Computed values

NaN3 (space group R-3m), at 9 GPa by PBEsol => volume 12 Å³ per atom
monoclinic As1 Ba1 Mg2 Sb1 (space group C2/m) by PET-OMAD-S (machine-learned potential) => energy of formation -0.8 eV per atom
rhombohedral sodium yttrium oxide (space group R-3m) by PET-OMAD-S (machine-learned potential) (remark: without LO-TO splitting) => top optical phonon 464 cm⁻¹
rutile tin dioxide, -3% biaxial strain in the (001) plane, other dimensions held by PBE => calculated smallest direct gap 1.613 eV [measured: SnO2 (P42/mnm): band gap = 3.6 eV (n-type)]
B2 AuZn, +0.5% uniaxial strain along [111] by r2SCAN => calculated band gap 0.0 eV [measured: unstrained AuZn (CsCl type, Pm-3m): band gap = 0 eV (a metal, no gap)]
trigonal zinc silicon nitride (space group P3m1), -1% biaxial strain in the (10-10) plane by PBE => mean electron mass 0.23 electron masses
zinc-blende BeSe (space group F-43m), at 6 GPa by GW (G₀W₀@PBE) => calculated smallest direct gap 6.302 eV [measured: BeSe (zincblende, F-43m) at ambient pressure: smallest direct gap = 5.5 eV (direct gap at zone centre)]
trigonal Al1 Ga1 N2 (space group P3m1), -2.4% biaxial strain in the (0001) plane by RPBE => mean electron mass 0.23 electron masses
hexagonal close-packed zirconium by PBE (remark: without LO-TO splitting) => top optical phonon 152 cm⁻¹
rorisite (CaFCl) (space group P4/nmm), -1.5% biaxial strain in the (001) plane by PBEsol (remark: doubtful) => hole mass (harmonic mean over directions) 6.625 m_e
antifluorite Rb2Te (space group Fm-3m) by PBEsol => lowest optical phonon at the zone centre (negative if imaginary) 71.86 cm⁻¹, mean electronic relative permittivity 3.522, long-wavelength refractive index (mean over directions) 1.877, birefringence (extraordinary less ordinary index) 0.000
tetragonal Cd3 S1 Te2 (space group I-4m2) by PET-OMAD-S (machine-learned potential) => volume 31 Å³ per atom
zinc-blende ZnSe (space group F-43m), -1% uniaxial strain along [001] by PET-OMat-S (machine-learned potential) => mean lattice thermal conductivity at 300 K 15.74 W/(m K), lattice thermal conductivity across the c axis at 300 K 15.68 W/(m K), lattice thermal conductivity along the c axis at 300 K 15.86 W/(m K), mean lattice thermal conductivity at 300 K with a single isotope of each element 16.56 W/(m K) [measured: unstrained ZnSe (F-43m): thermal conductivity = 18 W/(m K) (polycrystal, CVD), thermal conductivity = 19 W/(m K) (300 K), thermal conductivity = 0.19 W/(cm K) (298 K)]
cubic lithium antimonide (space group Fm-3m), +1.6% biaxial strain in the (001) plane, other dimensions held by MS2 => mean electron mass 0.36 electron masses
tetragonal potassium tetrabromopalladate(II) (space group P4/mmm), +2% uniaxial strain along [001] by SCAN (remark: doubtful) => hole mass (harmonic mean over directions) 3.498 m_e
MgZnSSe (space group P3m1), -1.5% biaxial strain in the (0001) plane by PBE0@PBE => calculated smallest direct gap 3.478 eV
zinc telluride, +1% biaxial strain in the (001) plane, other dimensions held by PBEsol => mean electron mass 0.08 electron masses [measured: unstrained ZnTe (F-43m): electron mass = 0.12 m_e (average weighted mass)]
tetragonal Al5 Nb1 Ta1 Ti1 (space group P4/mmm) by r2SCAN => energy of formation -0.4 eV per atom
copper, at 8 GPa by PBEsol => volume 11 Å³ per atom [measured: Cu (Fm-3m) at ambient pressure: volume = 11.81 Å³/atom (diffraction)]
trigonal Al2 Ru3 Ti1 (space group P-3m1) by MACE-MPA-0 (machine-learned potential) => bulk modulus 206 GPa
trigonal As1 Ga3 P2 (space group P3m1) by PBEsol => mean electron mass 0.09 electron masses
CaMg2Bi2 (space group P-3m1) by PET-OMAD-S (machine-learned potential) => elastic constant C44 25.98 GPa, Poisson's ratio (Hill average) 0.225, longitudinal speed of sound in a polycrystal 3.430 km/s, transverse speed of sound in a polycrystal 2.044 km/s, elastic Debye temperature 218.1 K
trigonal C2 Hf1 Si1 (space group P3m1) by revPBE => volume 14 Å³ per atom
hcp rhenium by PBEsol => resistivity at 300 K 13 μΩ cm [measured: resistivity = 18.6 μΩ cm (273 K)]
gallium nitride, -1% uniaxial strain along [0001] by PBEsol => lowest optical phonon at the zone centre (negative if imaginary) 138.4 cm⁻¹, mean lattice thermal conductivity at 300 K 228.6 W/(m K), lattice thermal conductivity across the c axis at 300 K 228.2 W/(m K), lattice thermal conductivity along the c axis at 300 K 229.3 W/(m K), mean lattice thermal conductivity at 300 K with a single isotope of each element 310.7 W/(m K) [measured: GaN (P63mc): thermal conductivity = 2 W/(cm K) (single crystal, 1e+18 carriers per cm³, in the basal plane, 298 K, n-type, laser flash); unstrained GaN (P63mc): thermal conductivity = 200 W/(m K) (along c); unstrained GaN (hexagonal, P63mc): thermal conductivity = 210 W/(m K)]
TiNbMoRu (space group F-43m) by r2SCAN => energy of formation -0.4 eV per atom
tetragonal Al1 Co2 Nb1 (space group P4/mmm) by r2SCAN => density of states within about 0.2 eV of the Fermi level 0.654 states/eV per atom, mean Fermi velocity 4.235 10⁵ m/s
Ti2VC3 (space group I4/mmm) by PBEsol => volume 9 Å³ per atom
cubic Au2 Na1 (space group Fd-3m) by r2SCAN => density of states within about 0.2 eV of the Fermi level 0.228 states/eV per atom, Drude plasma energy (mean over directions) 5.792 eV, resistivity times mean free path, ρλ (mean over directions) 15.31 10⁻¹⁶ Ω m²
graphite (C) (space group P63/mmc) by rev-vdW-DF2 => calculated band gap 0.0 eV [measured: band gap = 0.0 eV (graphite, 0 K)]
hcp osmium, -1.6% biaxial strain in the (0001) plane by PBEsol => volume 14 Å³ per atom [measured: unstrained Os (P63/mmc): volume = 13.98 Å³/atom (diffraction)]
NbTa (space group Pm-3m) by revPBE => energy of formation 0.0 eV per atom